Volume: theory against experiment

Cd2Ge7O16 (P-4b2): experiment: 11.85 Å³/atom (diffraction) | calculated: HSE06 11.9 Å³/atom; r2SCAN 11.86 Å³/atom
BaAgP (P63/mmc): experiment: 25.76 Å³/atom (diffraction) | calculated: optB88-vdW 26.66 Å³/atom; r2SCAN 26.17 Å³/atom; PBEsol 25.04 Å³/atom; PBE 26.46 Å³/atom; TM 25.34 Å³/atom; AFQMC on the volume (with the RPA's size correction) 25.64 Å³/atom; HSEsol 25.23 Å³/atom; HSE06 26.16 Å³/atom
C6H2Cl3I (P21/c): experiment: 17.20 Å³/atom (90 K, diffraction) | calculated: r²SCAN+rVV10 16.82 Å³/atom
C8H18I4Si2 (P-1): experiment: 13.87 Å³/atom (293 K, diffraction) | calculated: r²SCAN+rVV10 13.54 Å³/atom
C8H8FNO (Cc): experiment: 9.88 Å³/atom (120 K, diffraction); 10.22 Å³/atom (294 K, diffraction) | calculated: r²SCAN+rVV10 9.42 Å³/atom
C4H5NO2S2 (P212121): experiment: 11.33 Å³/atom (296 K, diffraction) | calculated: r²SCAN+rVV10 10.63 Å³/atom
SrTh2Se5 (P21/c): experiment: 26.64 Å³/atom (113 K, diffraction) | calculated: r²SCAN+rVV10 27.16 Å³/atom
C8H8N2O (P-1): experiment: 9.66 Å³/atom (293 K, diffraction) | calculated: r²SCAN+rVV10 8.84 Å³/atom
C6H14Cl2MnN2O4 (P21): experiment: 10.40 Å³/atom (293 K, diffraction) | calculated: r²SCAN+rVV10 9.89 Å³/atom
Y3Au2 (P4/mbm): experiment: 25.38 Å³/atom (293 K, diffraction) | calculated: LDA 23.46 Å³/atom; MACE-MPA-0 (machine-learned potential) 25.79 Å³/atom; PBE 25.53 Å³/atom; r2SCAN 25.27 Å³/atom; PBEsol 24.36 Å³/atom
FeGeO3 (C2/c): experiment: 11.36 Å³/atom (diffraction); 11.36 Å³/atom (diffraction); 11.41 Å³/atom (diffraction); 11.36 Å³/atom (diffraction) | calculated: PBE 12.22 Å³/atom; r²SCAN+U 12.37 Å³/atom
C4H7N3O (P21/c): experiment: 8.95 Å³/atom (150 K, diffraction) | calculated: r²SCAN+rVV10 8.41 Å³/atom
Rb3(B12H12)I (R-3m): experiment: 12.90 Å³/atom (diffraction) | calculated: r2SCAN 12.84 Å³/atom
C4H12I3O2S2Tl (C2/c): experiment: 17.05 Å³/atom (298 K, diffraction) | calculated: r²SCAN+rVV10 16.29 Å³/atom
C8H16N2NiS2 (C2/c): experiment: 8.81 Å³/atom (296 K, diffraction) | calculated: r²SCAN+rVV10 8.47 Å³/atom
Gd(NO3)(OH)2 (P21): experiment: 10.11 Å³/atom (296 K, diffraction) | calculated: PBE 10.66 Å³/atom; PBE0 10.33 Å³/atom; HSE06 10.35 Å³/atom; optB88-vdW 10.08 Å³/atom; r2SCAN 10.06 Å³/atom; r²SCAN+D3 9.86 Å³/atom; LDA 9.24 Å³/atom; LAK 10.11 Å³/atom